First-principles data

Within OFR2, the (100) V$_{10}$Mn surface in C2/m (slab thickness = 13.7 Å) (remark: doubtful: it includes the strain energy of another functional's geometry) is found to have a surface energy of 2.97 J/m². As measured, ScVO4 (I41/amd) has a volume of 11.72 Å³/atom (diffraction). zircon-type scandium orthovanadate was studied in HSE06, where its volume equals 11.7 Å³ per atom. β-H$_{2}$CoO$_{2}$ was studied in HSE06, where its net magnetic moment equals 0.60 μB per atom. A substitutional Co impurity at the Ni site (Co$_{Ni}$) (site 2 of 4) in Ni$_{9}$Si$_{2}$Sb in P4/mmm (11.1% Co doping) was studied in HSE06, where its density of states within about 0.4 eV of the Fermi level equals 0.350 states/eV per atom. In3Ga4AlSb8 in Cm was studied in HSE06, where its calculated widest gap near the Fermi level equals 0.287 eV and its calculated gap between filled and empty levels equals 0.287 eV. Within PET-MAD-S 1.6 (machine-learned potential), Ba$_{2}$InPbP in P2$_{1}$/m is found to have a bulk modulus of 26 GPa. Within GGA-PBEsol, the (110) Hf$_{5}$Fe$_{4}$Zn surface in P4/mmm (slab thickness = 4.4 Å) is found to have a density of states within about 0.2 eV of the Fermi level of 1.180 states/eV per atom. Experiment gives Fe3Al (Fm-3m) a saturation moment per atom of 1.3 μB. Within LDA, L12 triiron aluminide is found to have a net magnetic moment of 1.66 μB per atom. Ga substituting for Cd (site 2 of 2) in CdZnO2 in P2 (1 in 6) was studied in r²SCAN, where its substitution energy equals -1.34 eV. Within HSE06, ordered Mg$_{0.2}$Cd$_{0.4}$Hg$_{0.4}$Te in R3m is found to have a calculated band gap of 0.81 eV. Within r²SCAN, a substitutional Mo impurity at the Ti site (Mo$_{Ti}$) (next to 4 Ga and 8 Ti) in Ti$_{2}$Ga in Cmcm (site fraction 1/24) is found to have a density of states within about 0.4 eV of the Fermi level of 0.896 states/eV per atom. Hf$_{2}$TiSnTe$_{8}$ in P2/m was studied in HSE06+D3(BJ), where its calculated band gap equals 0.00 eV. AgFeI$_{4}$ in I$\bar{4}$ was studied in mBEEF (remark: not the ground state), where its largest spin moment on one atom equals 3.724 μB. Within HSE06, a substitutional Ru impurity at the Ca site (Ru$_{Ca}$) in scheelite-type calcium wolframate (10% Ru doping) is found to have a lattice constant a of 5.257 Å, a lattice constant c of 11.36 Å, a mean distance from the doped site to its 8 nearest neighbours of 2.437 Å and a change in volume per atom of -0.600 %. Within HSEsol, the (100) surface of Zr2NbSi2 in P4/mbm (10.3 Å film) (remark: doubtful: it includes the strain energy of another functional's geometry) is found to have a surface energy of 2.92 J/m². Within r²SCAN, the (001) surface of CeRu4Sn6 in I-42m (4.9 Å film) is found to have a mean distance to the nearest neighbour of 2.772 Å, a distance between the film's outermost nuclei of 3.758 Å and a shortest distance between two atoms of 2.707 Å. Within r²SCAN, WNi$_{2}$Ru$_{2}$ in C2/m is found to have a formation energy of 0.04 eV per atom. Within r²SCAN, Sc$_{3}$CP in Cmcm (remark: doubtful: the average over energy may be far from the value at the Fermi level itself, and can even change the other way) is found to have a density of states within about 0.4 eV of the Fermi level of 0.682 states/eV per atom. Within SG4, La2GaSi3 in Fmmm is found to have a density of states within about 0.4 eV of the Fermi level of 0.582 states/eV per atom. Within HSE06, a neutral Ca-on-Al antisite (next to 5 Al, 2 Ca and 5 Ni) in CaNi5Al7 in Imm2 (26-atom cell) is found to have a density of states within about 0.4 eV of the Fermi level of 0.344 states/eV per atom. Within r²SCAN, the (010) CdGePAs surface in Cc (slab thickness = 12.4 Å) is found to have a calculated band gap of 0.99 eV. Within HSE06, a neutral C interstitial defect (C$_{i}$) in Ti$_{3}$RhZn$_{2}$ in P4mm (24-atom supercell) is found to have a density of states within about 0.4 eV of the Fermi level of 0.470 states/eV per atom. Within GGA-PBEsol, a (010)-cut slab of Au$_{3}$In$_{5}$Sn (~14 Å slab cut parallel to the {110} planes of the cubic parent structure) is found to have a density of states within about 0.2 eV of the Fermi level of 0.393 states/eV per atom. The (110) surface of CsTiSeS2 in P-1 (13.7 Å film) was studied in HSE06, where its electron affinity equals 3.31 eV.